DFT results

| Formula | Symmetry | System | Functional | Remark | Result | experimental value |
|---|---|---|---|---|---|---|
| MgBr2 | Pnma | - | r2SCAN+rVV10 | - | mass density 3.90 g cm⁻³; signed distance to the hull of all other phases (positive above) 23 meV atom⁻¹; cohesive energy (E_coh) 3.28 eV/atom | MgBr2 (P-3m1): density 3.72 g/cm³ (given as specific gravity), cohesive energy 3.12 eV per atom (heats of formation) |
| Ag1 In1 Te2 | R-3m | - | r2SCAN | - | mass density 7.29 g cm⁻³; signed distance to the hull of all other phases (positive above) 115 meV atom⁻¹; cohesive energy (E_coh) 2.71 eV/atom; electronic density of states at the Fermi level N(EF) 0.54 per eV per atom | Ag1 In1 Te2 (I-42d): cohesive energy 2.68 eV per atom (mass spectrometry); Ag1 In1 Te2 (chalcopyrite, I-42d): density 6.12 g/cm³ (X-ray) |
| Be1 K2 P2 Rb2 | R-3m | - | r2SCAN+rVV10 | - | mass density 2.26 g cm⁻³; signed distance to the hull of all other phases (positive above) 1 meV atom⁻¹; cohesive energy (E_coh) 2.57 eV/atom | - |
| Cr3 Sc2 Si4 | Pnma | spin-paired calculation | r2SCAN | - | volume per atom 13.9 Å^3/atom | - |
| Na1 Nb1 O2 | P63/mmc | temperature: 300, bands: hse06, carriers: holes, doping: 19 | r2SCAN's bands fitted to HSE06's (with spin-orbit coupling) | - | energy gap Eg of the band structure used, at the HSE06+SOC level 2.26 eV | - |
| F1 O3 Sr1 V1 | Pnma | start: r²SCAN | GW (G0W0@r2SCAN) | - | calculated electronic band gap 5.27 eV | - |
| Sn3O4 | P21/c | - | r2SCAN+rVV10 | - | highest hole effective mass in any crystal direction 2.11 m₀; vertical energy spacing from the valence band edge to the next band below 0.17 eV; minimum energy separation to the next conduction band for states near the CBM 0.52 eV; minimum energy spacing between the highest and second-highest valence bands near the band edge 0.00 eV | - |
| B1 MnO | - | - | harmonic phonons (r2SCAN+U, with PBEsol+U's Born charges) | - | softest zone-centre optic mode frequency (r²SCAN+U, negative when imaginary) 240 cm⁻¹; highest Γ-point phonon frequency without LO-TO splitting (r2SCAN+U) 286 cm⁻¹; lowest phonon frequency at cell-doubling wave vectors (r2SCAN+U, negative if imaginary) 135 cm⁻¹; r2SCAN+U most negative phonon frequency (0 if no imaginary modes) 0 cm⁻¹; maximum phonon frequency (r2SCAN+U) 532 cm⁻¹; average phonon frequency (r2SCAN+U) 267 cm⁻¹ | highest zone-centre phonon 267.8 cm⁻¹ (rock salt, paramagnetic, single crystal, 300 K, inelastic neutron scattering) |
| Rb2Hg3Se4 | C222 | - | r2SCAN+rVV10 | - | highest hole effective mass in any crystal direction 2.27 m₀; vertical energy spacing from the valence band edge to the next band below 0.31 eV; minimum energy separation to the next conduction band for states near the CBM 1.15 eV; minimum energy spacing between the highest and second-highest valence bands near the band edge 0.21 eV | - |
| Al1 O4 Sb1 | Cmmm | - | r2SCAN | - | volume per atom 10.2 Å^3/atom | - |
| Sn1 Te4 Th1 | Cmc21 | - | rev-vdW-DF2 | - | volume per atom 35.2 Å^3/atom | - |
| B1 Ru1 | P-6m2 | - | r2SCAN | - | formation enthalpy -0.35 eV/atom | - |
| Al1 B1 Cs2 S4 | P-1 | - | r2SCAN+rVV10 | - | formation enthalpy -1.26 eV/atom | - |
| F1 Li1 | P4/mmm | - | r2SCAN | without LO-TO splitting | highest-frequency Γ mode without LO–TO splitting 636 cm⁻¹ | F1 Li1 (Fm-3m): highest zone-centre phonon 305.2 cm⁻¹ |
| Ag1 Rb1 Se1 | Pnma | - | r2SCAN | - | high-frequency relative permittivity 3.64 | - |
| C1 In1 Nb2 S2 | P-3m1 | - | optB86b-vdW | - | formation enthalpy -0.84 eV/atom | - |